Calculated properties

According to HISS, TiMnRhSi (F-43m, no. 216) has a bulk modulus K of 250 GPa.

According to PBEsol, La2GaSi (Pmc2_1, no. 26) has a bulk modulus K of 64 GPa.

According to r²SCAN+D3(BJ), NbN2F4 (P-1) has a bulk modulus K of 17 GPa.

At the PBEsol level, CrPt5 (P4/mmm) shows a bulk modulus K of 286 GPa.

Experimentally, AlPO4 (Cmcm) has a bulk modulus of 118 GPa. According to PET-OMAD-S (machine-learned potential), CrVO4-type aluminum phosphate has a bulk modulus K of 120 GPa.

At the PBEsol level, Mg2ZnCdO4 (I-4, no. 82) shows a bulk modulus K of 121 GPa.

According to PET-OMat-S (machine-learned potential), Y4Ti4Ga3Ge (I4mm) has a bulk modulus K of 73 GPa.

According to HSE12s, NiPd2In3 (P-3m1) has a bulk modulus K of 131 GPa.